Simulation summary

We ran DFT-PBEsol on MgMnCoPt in P42/mmc and found that its net magnetic moment is 1.02 μB per atom.
We ran MS1 on FeRu$_{2}$Nb in P4/mmm and found that its net magnetic moment is 1.08 μB per atom.
We ran DFT-r2SCAN on InAl$_{2}$Ru$_{5}$ in Cmmm and found that its net magnetic moment is 0.28 μB per atom.
When InNi$_{2}$Np$_{2}$ in P4/mbm is calculated with PBEsol+SOC (remark: not the ground state), the net magnetic moment is 1.22 μB per atom.
When TaFeSr$_{2}$O$_{6}$ in Fm$\bar{3}$m is calculated with DFT-r2SCAN, the net magnetic moment is 0.50 μB per atom.
When Ni$_{7}$PtCoFe$_{3}$ in Pmmm (+1% biaxial strain in the (001) plane) is calculated with DFT-HSE06, the net magnetic moment is 1.50 μB per atom.
We ran DFT-PBEsol on FePd6Mn in P4/mmm and found that its net magnetic moment is 1.09 μB per atom.
We ran DFT-r2SCAN on ScCo2NbO6 in R3 and found that its net magnetic moment is 0.00 μB per atom.
We ran rev-vdW-DF2 on MnGeTe3 in R-3 (spins ferromagnetic) and found that its net magnetic moment is 0.66 μB per atom.
When NiCo$_{8}$Rh$_{2}$ in C2/m is calculated with r2SCAN+rVV10, the net magnetic moment is 1.61 μB per atom.
When CoHf$_{2}$N$_{2}$ in I4/mmm is calculated with r2SCAN-L (remark: doubtful), the net magnetic moment is 0.15 μB per atom.
We ran MGGAC on Mo$_{2}$CuZnO$_{8}$ in P$\bar{1}$ (at 16 GPa) and found that its net magnetic moment is 0.08 μB per atom.
When AlRuBi$_{2}$O$_{6}$ in R$\bar{3}$ is calculated with DFT-HSE06, the net magnetic moment is 0.10 μB per atom.
We ran rVV10 on C$_{14}$H$_{24}$N$_{2}$NiO$_{15}$P$_{4}$ in C2/c (at 4 GPa) and found that its net magnetic moment is 0.03 μB per atom.
We ran DFT-PBEsol on Ni$_{2}$Co$_{2}$Fe$_{3}$Mn in Amm2 (at 5 GPa) (remark: doubtful) and found that its net magnetic moment is 1.07 μB per atom.
We ran PBEsol+SOC on Ni$_{4}$Co$_{4}$N in I4/mmm (+3.6% uniaxial strain along [001]) and found that its net magnetic moment is 0.83 μB per atom.
When Ni$_{3}$Pd$_{2}$PtCo$_{4}$ in P4mm (at 20 GPa) is calculated with DFT-PBEsol, the net magnetic moment is 0.96 μB per atom.
When Co$_{4}$Ir$_{3}$ in R3m (-1% uniaxial strain along [1-100]) is calculated with DFT-HSE06, the net magnetic moment is 1.17 μB per atom.
When BiRuPb$_{2}$O$_{6}$ in Fm$\bar{3}$m is calculated with MVS, the net magnetic moment is 0.30 μB per atom.
We ran vdW-DF-cx on Fe$_{3}$YSr$_{2}$O$_{9}$ in P$\bar{3}$m1 and found that its net magnetic moment is 0.65 μB per atom.
When FeScC$_{2}$ in Amm2 (on the lattice of ErFeC2) is calculated with DFT-HSE06, the net magnetic moment is 0.58 μB per atom.
When CrBi4Te7 in C2/m (+1.6% biaxial strain in the (010) plane) is calculated with DFT (LDA), the net magnetic moment is 0.33 μB per atom.
We ran DFT-r2SCAN on URhAl in P-62m (+0.75% uniaxial strain along [0001]) and found that its net magnetic moment is 0.74 μB per atom. Experiment gives URhAl (P-62m) a net moment of 0.35 μB/atom (at 2 K, by magnetometry, on a single crystal).
When CuIrFe$_{4}$Ge$_{2}$ in P$\bar{4}$m2 is calculated with DFT-PBEsol, the net magnetic moment is 1.05 μB per atom.